First-principles data

Q: What does r²SCAN give for triclinic Ag2MgO2 (P-1)?
A: The formation energy per atom is -1.24 eV per atom.

Task: estimate the r²SCAN result for cubic Co6PtCu (Fm-3m).
Answer: formation energy per atom 0.02 eV per atom

Q: What does r²SCAN+rVV10 give for trigonal Cr2Se2IBr (P3m1)?
A: The formation energy per atom is -0.81 eV per atom.

Q: What does r²SCAN give for trigonal Zn3WO5 (P3)?
A: The formation energy per atom is -1.69 eV per atom.

Task: estimate the r²SCAN result for rhombohedral Sr2Zn2SnN4 (R-3m).
Answer: formation energy per atom -0.41 eV per atom

Task: estimate the r²SCAN result for w-boron nitride.
Answer: formation energy per atom -1.30 eV per atom
Experiment gives it a formation enthalpy of -263.2 kJ/mol (powder, 298.15 K, fluorine bomb calorimetry).

Task: estimate the r²SCAN result for Ba2Cu2Se3 (P-1).
Answer: formation energy per atom -1.38 eV per atom

Task: estimate the r²SCAN result for HfTaCrMn2SiH3 (Cm).
Answer: formation energy per atom -0.28 eV per atom

Q: What does r²SCAN+rVV10 give for tetragonal Hg2Zn3Te5 (I-42d)?
A: The formation energy per atom is -0.38 eV per atom.

Q: What does r²SCAN give for rhombohedral Fe5AlGeSi3 (R3m)?
A: The formation energy per atom is -0.16 eV per atom.

Task: estimate the r²SCAN result for cubic Ra2BaWO6 (Fm-3m).
Answer: formation energy per atom -2.83 eV per atom

Task: estimate the r²SCAN result for monoclinic aluminum phosphate (C2/m).
Answer: formation energy per atom -2.78 eV per atom
As measured, AlPO4 (P3221) has a formation enthalpy of -1734 kJ/mol (298.15 K, HF solution calorimetry of Juza et al.).

Q: What does r²SCAN give for tetragonal TiMnSb (P4/nmm)?
A: The formation energy per atom is -0.40 eV per atom.

Task: estimate the r²SCAN result for rhombohedral Ti5W3In2 (R-3m).
Answer: formation energy per atom -0.06 eV per atom

Task: estimate the r²SCAN+rVV10 result for monoclinic Zn2Sc2S5 (Cm).
Answer: formation energy per atom -1.65 eV per atom

Q: What does r²SCAN+rVV10 give for triclinic MnSi2Bi (P1)?
A: The formation energy per atom is -0.12 eV per atom.